Ga3 Pd1 Sr2 [P-6m2]
functional: PBEsol
volume: 24.4 Å³ per atom

rocksalt gallium(II) telluride [Fm-3m], -3% uniaxial strain along [111]
functional: r2SCAN
volume: 24.9 Å³ per atom
experiment: unstrained GaTe (C2/m): volume = 29.94 Å³/atom (diffraction)

F4 Mg1 Rb1 Tl1 [I4mm]
functional: PBEsol
volume: 16.2 Å³ per atom

Cs1 Rb3 S2 [P-4m2]
functional: HSE06
volume: 40.9 Å³ per atom

Al2 In1 N3 [I-4m2], at 10 GPa
functional: PBEsol
volume: 11.4 Å³ per atom

La3 O1 Zn1 [Pm-3m]
functional: r2SCAN
volume: 25.3 Å³ per atom

Hf1 S2 Se2 Ti1 [C2/m]
functional: rVV10
volume: 22.7 Å³ per atom

PbTe [P63/mmc], -2.4% biaxial strain in the (11-20) plane
functional: PBEsol
volume: 33.4 Å³ per atom
experiment: unstrained PbTe (Fm-3m): volume = 33.36 Å³/atom (120 K, diffraction)

Pd2 Ti1 [I4/mmm], -3% uniaxial strain along [001]
functional: AM05
volume: 14.7 Å³ per atom

Ir4S3OCl4 [P3m1]
functional: BEEF-vdW
remark: doubtful: it relaxed to a cell whose proportions differ from the given one's by over 8%
volume: 20.4 Å³ per atom

Ta2P3 [P-6m2]
functional: LAK
volume: 17.5 Å³ per atom

MgZnO2 [P4/nmm], at 2 GPa
functional: r2SCAN
volume: 9.4 Å³ per atom

Ag2 Ca1 In1 [Fm-3m], at 6 GPa
functional: r2SCAN
volume: 19.8 Å³ per atom

Mo1 Rh2 Zn1 [P4/mmm]
functional: r2SCAN
volume: 13.9 Å³ per atom

zincblende cadmium selenide [F-43m], -3% uniaxial strain along [110]
functional: PBE0
volume: 28.6 Å³ per atom
experiment: unstrained CdSe (P63mc): volume = 28.05 Å³/atom (diffraction)

Cu2HgSiSeS2Te [Cm], -1.5% uniaxial strain along [100]
functional: SevenNet-l3i5 (machine-learned potential)
volume: 22.7 Å³ per atom

Al2 S3 Se1 Sn2 [Fmm2]
functional: PBEsol
volume: 23.6 Å³ per atom

Ba2AuAs [R3m]
functional: r2SCAN
volume: 38.2 Å³ per atom

Ag1 Al1 Au2 [Cmmm]
functional: PET-OMAD-S (machine-learned potential)
volume: 16.4 Å³ per atom

BeMn3Te4 [Cm]
functional: SevenNet-0+D3(BJ) (machine-learned potential)
remark: doubtful
volume: 28.4 Å³ per atom

In1 Pd9 Sb2 [P-3m1]
functional: MS-B86bl
volume: 15.9 Å³ per atom

Mg3CdGe8 [R-3m]
functional: LDA
volume: 20.7 Å³ per atom

CaZnOS [P63mc]
functional: HSE06
volume: 17.5 Å³ per atom

Ni1 Pt1 [R-3m], -1% biaxial strain in the (11-20) plane
functional: r2SCAN
volume: 13.2 Å³ per atom

CaGe2O5 [P-1], -1% biaxial strain in the (100) plane
functional: r²SCAN+D3(BJ)-ATM
volume: 11.1 Å³ per atom
experiment: unstrained CaGe2O5 (P-1): volume = 11.35 Å³/atom (diffraction)

CdThF6 [Fm-3m]
functional: r²SCAN+D3(BJ)
volume: 22.0 Å³ per atom

Y2CoGe3 [Cm]
functional: r2SCAN
volume: 19.1 Å³ per atom

Ba1 C1 F1 [C2/m]
functional: SevenNet-l3i5 (machine-learned potential)
volume: 22.7 Å³ per atom

Ca1 Sn1 Zn1 [P6_3/mmc]
functional: r²SCAN+SOC
volume: 25.1 Å³ per atom
experiment: Ca1 Sn1 Zn1 (P63mc): volume = 23.86 Å³/atom (diffraction)

As3 B1 Ga3 N1 [Amm2]
functional: BEEF-vdW
volume: 18.2 Å³ per atom

CdGaAlSeS2Te [P1]
functional: PBEsol
volume: 25.2 Å³ per atom

Pd1 Ru1 Ti4 [P4/mmm], -3% biaxial strain in the (001) plane
functional: HSE06
volume: 15.1 Å³ per atom